{"formula": "Gd2O3", "sg": "Ia-3", "xc": "HSE06", "calculated least direct gap [eV]": 5.18, "calculated band gap with spin-orbit coupling [eV]": 5.12, "experimental value": "band gap 5.4 eV (cubic); Gd2O3 (C2/m): optical gap 5.1 eV (roughly, at an unstated temperature, by electron energy-loss spectroscopy, on a thinned polycrystal)"}